According to LDA, monoclinic La₃Sn₄ (space group P2₁/m) has a density of states within about 0.4 eV of the Fermi level of 0.533 states/eV per atom.
At the r²SCAN level, the pyrite palladium diselenide (110) surface (4.5 Å slab) (remark: doubtful: it includes the strain energy of another functional's geometry) shows a surface energy of 0.4 J/m2.
At the PBEsol level, a neutral Pt vacancy in Mg2PtAg (space group P4/mmm) (32-atom cell) shows a mean outward shift of the defect site's first shell of neighbours of -0.031 Å and a largest shift of a host atom of 0.079 Å.
According to PBEsol, orthorhombic Hg₂ZnSeTe₂ (space group Imm2) has a lattice constant a of 4.382 Å, a lattice constant b of 4.417 Å, a lattice constant c of 18.71 Å, a density of 7.344 g/cm³, a mean distance to the nearest neighbour of 2.654 Å and a shortest distance between two atoms of 2.514 Å.
According to PBE, the cubic NiTi₂ (111) surface (space group Fm-3m) (10.1 Å slab) has a mean distance to the nearest neighbour of 2.516 Å, a distance between the film's outermost nuclei of 8.320 Å and a shortest distance between two atoms of 2.507 Å.
According to r²SCAN, a neutral Al-on-Sb antisite in a sheet of AlSb (36-atom cell) has a density of states within about 0.4 eV of the Fermi level of 0.463 states/eV per atom.
According to PBEsol, Te(As) in rhombohedral Hg₂AsI (space group R3m) (1-in-7 replacement) has a density of states within about 0.4 eV of the Fermi level of 0.153 states/eV per atom.
At the r2SCAN+rVV10 level, a sheet of TaMoS4 (space group Pmmn) (2 layers) shows a cleavage energy of 0.4 J/m2.
At the PBEsol level, monoclinic Mg₄ZnCd₂O₇ (space group Cm) (remark: doubtful: it includes the strain energy of another functional's geometry) shows a formation energy of -2.1 eV/atom.
At the PBEsol level, As(Ge) (site 3 of 4) in monoclinic Ge₄Si₃C₃ (space group Cm) (1-in-12 replacement) (remark: doubtful) shows a substitution energy of 1.4 eV.
At the PBE level, tetragonal Sr₂MnO₄ (space group I4/mmm) (remark: not the ground state) shows a magnetic moment of 0.4 μB/atom.
According to HSE06, a (10-10) film of strontium (with a thickness of about 11 Å) has a calculated band gap of 0.0 eV.
According to revPBE+D3(BJ), orthorhombic Li₄CaB₂O₆ (space group Pnnm) (remark: doubtful: it includes the strain energy of another functional's geometry) has a formation energy of -2.5 eV/atom.
At the PBEsol level, t-hafnia (remark: doubtful: it includes the strain energy of another functional's geometry) shows a formation energy of -3.6 eV/atom. Experimentally, HfO2 (P21/c) has a formation enthalpy of -1145 kJ/mol (298 K, Barin thermochemical tables).
According to PBE, a neutral Ga interstitial in Y3Sc4GaN8 (space group Pmmm) (32-atom cell) has a calculated gap between filled and empty levels of 0.000 eV.
According to HSE06@PBE, the tetragonal bismuth oxyselenide (101) surface (space group I4/mmm) (7.4 Å slab) has an ionization potential of 5.3 eV. Experiment gives Bi2O2Se (I4/mmm) an ionisation energy of 5.1 eV (n-type, valence band level).
At the r2SCAN+rVV10 level, dhcp palladium (space group P6₃/mmc) shows a density of states within about 0.2 eV of the Fermi level of 2.026 states/eV per atom and a mean Fermi velocity of 2.459 10⁵ m/s.
According to PBE, a neutral Co vacancy in B2 CoAl (space group Pm-3m) (32-atom cell, Al-rich) (remark: doubtful: it includes the strain energy of another functional's geometry) has a formation energy of 0.1 eV.
At the PBEsol level, the trigonal CdHgTe₂ (11-20) surface (space group P3m1) (4.6 Å slab) shows an electron affinity of 3.4 eV.
According to EAM (force field), the tetragonal AgCu (110) surface (space group P4/nmm) (4.0 Å slab) has a surface energy of 1.2 J/m2.
According to PBE, Ge(Sb) in ullmannite-type PdSbS (1-in-8 replacement) (remark: doubtful) has a density of states within about 0.4 eV of the Fermi level of 0.409 states/eV per atom.
According to HSE06@PBE, the wurtzite zinc(II) oxide (10-10) surface (space group P6₃mc) (8.4 Å slab) has an electron affinity of 4.6 eV. As measured, the (10-10) surface of ZnO (P63mc) has an electron affinity of 4.6 eV (single crystal, (10-10) face, sputtered and annealed, extrapolated to time zero after annealing, ARUPS).
At the PBEsol level, Vac(C)⁰ in tetragonal Nb₂VCN₂ (space group I4/mmm) (30-atom supercell, elemental reference states) shows a formation energy of 0.1 eV.
According to PBE, Ga(Si) (next to 1 Mo, 5 Si and 4 W) in orthorhombic W₃MoSi₈ (space group Cmmm) (1-in-24 replacement) has a substitution energy of 0.6 eV.
At the GFN1-xTB (tight binding) level, zinc-blende InP (space group F-43m) shows a volume of 27 Å³/atom. Measurements on it find a volume of 25.03 Å³/atom (diffraction).
According to PBEsol, the rocksalt yttrium antimonide (110) surface (8.7 Å slab) has a work function of 3.9 eV.
At the PBEsol level, Au(Pt) in tetragonal Ti₂Pt₂GeSi (space group P-4m2) (1-in-16 replacement) (remark: doubtful: the moment doesn't fit the electron count, so bands are partly filled on this k-mesh) shows a net spin moment of the cell of 0.728 μB and a largest spin moment on one atom of 0.064 μB.
According to PET-MAD-S 1.6 (machine-learned potential), orthorhombic MgTiB₄ (space group Immm) has a volume of 9 Å³/atom.
At the rSCAN level, V(Ru)⁰ in marcasite-type ruthenium diarsenide (Ru-rich environment, 24 atoms per supercell) (remark: doubtful: it includes the strain energy of another functional's geometry) shows a formation energy of 3.3 eV.
At the PBE level, the hcp gold (0001) surface (space group P6₃/mmc) (21.9 Å slab) (remark: doubtful) shows a surface energy of 0.6 J/m2. As measured, Au (fcc, Fm-3m) has a mean surface energy of 1.4 J/m² (solid surface tension).
At the PBEsol level, the FeSi-type PtAl (001) surface (7.3 Å slab) shows a density of states within about 0.2 eV of the Fermi level of 0.321 states/eV per atom.
At the vdW-DF2 level, tetragonal TaSTe (space group I-4m2) (remark: doubtful: it includes the strain energy of another functional's geometry) shows a formation energy of -0.6 eV/atom.